DFT results

r2SCAN meta-GGA gives ScZr2PS4 (R-3m) a density ρ of 3.72 g/cm³, an energy relative to competing phases of 237 meV atom⁻¹, a cohesive energy of 5.42 eV atom⁻¹ and an electronic DOS g(EF) of 0.53 per eV per atom.
r2SCAN+U predicts that Li2PbW3O12 (C2/c, no. 15) has a shear modulus of elasticity of 34 GPa and a modulus of elasticity of 86 GPa.
r2SCAN+rVV10 gives ZnIn8Al6SiP16 (P-4, no. 81) a magnetic moment per atom of 0.0 μ_B/atom.
r2SCAN meta-GGA gives NdTaO4 (P21/c) an atomic volume of 14 Å3/atom. Experiment gives NdTaO4 (C2/c) a volume of 13.12 Å³/atom (diffraction).
r2SCAN meta-GGA predicts that the (111) surface of Zn3P2S8 (P-4n2) has a surface energy per unit area of 0.3 J/m2.
HSE06 hybrid DFT predicts that Ba4CeMn3(PO4)8 (C2/m) (remark: the magnetic order is undecided) has a magnetic moment per atom of 0.1 μ_B/atom.
r2SCAN+rVV10 gives antiperovskite Ba3SnO(210) a work function φ of 2.4 eV.
r2SCAN+U predicts that W2O5 (C2/c, no. 15) has a shear modulus of elasticity of 75 GPa and a modulus of elasticity of 193 GPa.
r2SCAN meta-GGA predicts that Ag3CrF6 (R-3, no. 148) (remark: the magnetic order is undecided) has a largest local moment of 2.40 μ_B, a magnetisation μ0M of 0.25 T and a FM stabilisation energy against the most favourable competing order of -0.2 meV per magnetic atom.
r2SCAN, against HSE06's band edges gives a Cl interstitial defect in Si7C3O2N4 (Cmc2_1, no. 36) a donor depth below Ec of 3.26 eV, an EA − EV of 1.90 eV and a deepest defect transition level, from the nearer of the VBM and CBM of 1.90 eV.
r2SCAN meta-GGA predicts that Ca7Ta8O27 (R3m, no. 160) has an atomic volume of 14 Å3/atom.
HSE06 with spin-orbit coupling predicts that Ge3SiTe4 (Pmn21) has a computed E_gap of 0.4 eV.
r2SCAN meta-GGA gives the (10-11) surface of LaGeAsO6 (P312) a surface energy per unit area of 1.0 J/m2.
r2SCAN+rVV10 gives CuIn31P31At (Cm, no. 8) a B0 of 68 GPa.
a calculation of effective masses (r2SCAN on HSE06's structure, without spin-orbit coupling) predicts that BeGaSiN3 (P21) has a DOS effective mass of electrons mde of 0.38 m0, a density of states effective mass of holes mdh of 3.04 m0, a mean hole effective mass mh* of 1.33 m0, a closest approach in energy of the next band to the lowest conduction band in the vicinity of the CBM of 1.15 eV, a minimum directional electron effective mass of 0.38 m0 and a m*e along the heaviest axis of 0.40 m0.
DFT (PBEsol) predicts that Lu4InTe3 (P2/c, no. 13) has a density ρ of 9.25 g/cm³, an energy relative to competing phases of 33 meV atom⁻¹ and an electronic DOS g(EF) of 0.32 per eV per atom.
r2SCAN meta-GGA gives NaTcO2 (R-3m, no. 166) a density ρ of 5.81 g/cm³, an energy relative to competing phases of 161 meV atom⁻¹, a cohesive energy of 4.78 eV atom⁻¹ and an electronic DOS g(EF) of 0.23 per eV per atom.
r2SCAN meta-GGA predicts that Ca2LaReO4(PO4)2 (I4_1/amd, no. 141) has an atomic volume of 14 Å3/atom.
HSE06 hybrid DFT gives Ga2AlSe2S2 (Pnnm, no. 58) a computed E_gap of 2.5 eV.
r2SCAN meta-GGA predicts that Co48Si23C (Pm, no. 6) has an atomic volume of 10 Å3/atom.
r2SCAN meta-GGA gives SrSc2AsS2 (P-3m1, no. 164) an atomic volume of 21 Å3/atom.
DFT (PBEsol) gives the (0001) surface of Ca2Y3Ge3 (P63/mcm) a work function φ of 2.7 eV.
r2SCAN meta-GGA gives Gd6CrO12 (R-3, no. 148) an E_form of -3.3 eV atom⁻¹.
r2SCAN+rVV10 gives CuMgTeSe3O10 (P1, no. 1) a shear modulus of elasticity of 20 GPa and a modulus of elasticity of 51 GPa.
r2SCAN meta-GGA predicts that Zr8Ge2C7 (P-3m1, no. 164) has a shear modulus of elasticity of 138 GPa and a modulus of elasticity of 336 GPa.
r2SCAN meta-GGA predicts that KBaCeTaO6 (F-43m, no. 216) has a shear modulus of elasticity of 73 GPa and a modulus of elasticity of 188 GPa.
r2SCAN meta-GGA predicts that a H interstitial defect in Ca6MgCu22 (R3m, no. 160) has a change in total magnetization of the cell upon insertion of one H atom of 0.00 μ_B.
r2SCAN+rVV10 predicts that NaLi2Al3Sb2Te2Br2 (P3m1) has a shear modulus of elasticity of 6 GPa and a modulus of elasticity of 17 GPa.
r2SCAN+rVV10 predicts that BiInTe2 (Fd-3m, no. 227) has an atomic volume of 33 Å3/atom.
r2SCAN+rVV10 predicts that Mg3Cd(O2)F6 (R-3, no. 148) has a hole self-trapping energy of 2.27 eV and a separation between the STH level and the top of the valence band of 4.26 eV.
r2SCAN+rVV10 predicts that Hg(OH)F (P2_12_12_1, no. 19) has a density ρ of 7.93 g/cm³, an energy relative to competing phases of -13 meV atom⁻¹ and a cohesive energy of 2.87 eV atom⁻¹.
r2SCAN meta-GGA predicts that CaNi4Sn (F-43m) has a shear modulus of elasticity of 43 GPa and a modulus of elasticity of 117 GPa.